manganese silver tin selenide (Mn2AgSnSe4) (I-42m) by HSE06 hybrid DFT (remark: doubtful: the cells may be in different spin or electronic states, so their differences needn't come from the stated change) -> maximum local spin moment 4.458 Bohr magnetons
Zr3Cu (Pm-3m) by LAK -> DOS near EF (about ±0.2 eV) 1.266 states/eV per atom, mean Fermi speed 2.557 10⁵ m/s
trilead tetraoxide (P21/c) by DFT-LDA -> atomic volume 17.4 Å³/atom; vs expt.: Pb3O4 (Pbam): volume 18.12 Å³/atom (5 K, diffraction)
indium iron gallium fluoride (InFeGaF6) (C2) by HSE06 hybrid DFT -> ρ 3.876 g/cm³, a-axis length 5.407 Å, lattice constant b 9.360 Å, cell angle beta (conventional cell) 90.01 deg, mean bond length between the Fe site and its 4 nearest neighbours 2.079 Å